Computed values

PBE+U predicts that Au$_{12}$Eu$_{2}$As$_{6}$P (space group P-3) has a largest spin moment on one atom of 6.740 μB.

PBE+U gives Sn$_{2}$NiCo$_{2}$Eu (space group P-62m) a largest spin moment on one atom of 6.710 μB.

DFT (PBE) gives ReW$_{2}$TaSe$_{8}$ (space group Pmm2) ([001] axis strained uniaxially by +0.8%) (remark: doubtful) a largest spin moment on one atom of 0.000 μB.

DFT (PBE) gives MnMgSeTe (space group Pm) a largest spin moment on one atom of 4.577 μB.

PBE+D3(BJ) predicts that MnCo$_{5}$O$_{12}$ (space group C2/m) (remark: doubtful) has a largest spin moment on one atom of 2.367 μB.

DFT (PBE) gives IrRuLi$_{4}$O$_{6}$ (space group C2) a largest spin moment on one atom of 1.665 μB.

DFT-LDA predicts that VTaO$_{4}$ (space group P-42$_{1}$m) (antiferromagnetic order between adjacent (100) planes) has a largest spin moment on one atom of 1.419 μB.

LDA+U gives FeSiO3 (space group C2/c) (spins ferromagnetic) a largest spin moment on one atom of 3.592 μB.

rSCAN gives a 2D sheet of Ge$_{2}$WCrTe$_{6}$ (strained +4.8% along both in-plane axes) a largest spin moment on one atom of 3.131 μB.

PBE+U gives FeAgPO$_{4}$ (space group P2$_{1}$/c) a largest spin moment on one atom of 3.740 μB.

PBE+U predicts that CrFeNb2O8 (space group Imm2) has a largest spin moment on one atom of 4.300 μB.

r2SCAN meta-GGA gives CdMnZnSe3 (space group Imm2) (remark: not the ground state) a largest spin moment on one atom of 4.298 μB.

DFT (PBEsol) gives Mn$_{7}$NaO$_{7}$F (space group P3m1) ([0001] axis strained uniaxially by +0.8%) (remark: not the ground state) a largest spin moment on one atom of 4.457 μB.

Experiment gives unstrained MoVO5 (P4/n) an ordered moment of 0.41 μB (for V, 2 K, neutron powder diffraction). r2SCAN meta-GGA gives MoVO$_{5}$ (space group P4/n) ((001) biaxial strain, ε = -1.2%) a largest spin moment on one atom of 0.935 μB.

In the lab, Bi2MnSe4 (C2/m) shows an ordered moment of 3.45 μB (single crystal, for Mn, 4.2 K, single-crystal neutron diffraction). HSE06 hybrid DFT gives Bi$_{2}$MnSe$_{4}$ (space group C2/m) a largest spin moment on one atom of 4.446 μB.

DFT (PBE) gives β-TiBr$_{3}$ a largest spin moment on one atom of 0.182 μB.

r2SCAN meta-GGA gives PbVO3 (space group P4mm) (spins alternating (001) planes) a largest spin moment on one atom of 0.986 μB.

PBE+U predicts that Zn$_{7}$Au$_{4}$Gd$_{3}$ (space group Immm) has a largest spin moment on one atom of 6.940 μB.

DFT (PBE) predicts that a sheet of VTe2 has a largest spin moment on one atom of 1.387 μB.

DFT-LDA gives a sheet of VPBr (remark: doubtful: the smearing may have much effect on the result) a largest spin moment on one atom of 0.000 μB.

r2SCAN meta-GGA gives RhZnCoO$_{4}$ (space group P4$_{1}$22) a largest spin moment on one atom of 2.770 μB.

DFT (PBE) predicts that Co$_{7}$Zr$_{4}$Ge$_{6}$ (space group Im-3m) has a largest spin moment on one atom of 0.000 μB.

DFT (PBE) predicts that V5O12 (space group C2) has a largest spin moment on one atom of 0.644 μB.

Experimentally, CuCr2O4 (Fddd) has an ordered moment of 2.61 μB (for Cr, 2 K, neutron powder diffraction). DFT (PBE) predicts that CuCr2O4 (space group Imma) has a largest spin moment on one atom of 2.477 μB.

DFT (PBEsol) predicts that Cu$_{2}$FeWSb$_{2}$ (space group P4mm) has a largest spin moment on one atom of 1.744 μB.

DFT (PBE) predicts that Mo$_{2}$KO$_{4}$ (space group Fd-3m) (remark: not the ground state) has a largest spin moment on one atom of 2.022 μB.

DFT (PBE) gives NiPbCl$_{4}$ (space group C2/m) ((100) biaxial strain, ε = -3%) a largest spin moment on one atom of 1.468 μB.

PBE+U predicts that Hf$_{2}$FeTlF$_{11}$ (space group C2/m) has a largest spin moment on one atom of 3.810 μB.

DFT (PBE) gives Ru$_{3}$Sr$_{2}$BaO$_{9}$ (space group Cmmm) ((100) biaxial strain, ε = -1.5%) (remark: doubtful) a largest spin moment on one atom of 1.269 μB.

PBE+U predicts that Mn2Zn2Ta2O9 (space group P-3c1) has a largest spin moment on one atom of 4.600 μB.

When MnTe (hexagonal NiAs type, P63/mmc) at ambient pressure is measured, the ordered moment is 4.8 μB (for Mn, neutron diffraction). RPBE gives MnTe (space group I-4m2) (under an applied pressure of 1.5 GPa) a largest spin moment on one atom of 3.941 μB.

PBE+U gives Cu$_{2}$V$_{6}$NaO$_{12}$ (space group P-3) a largest spin moment on one atom of 1.710 μB.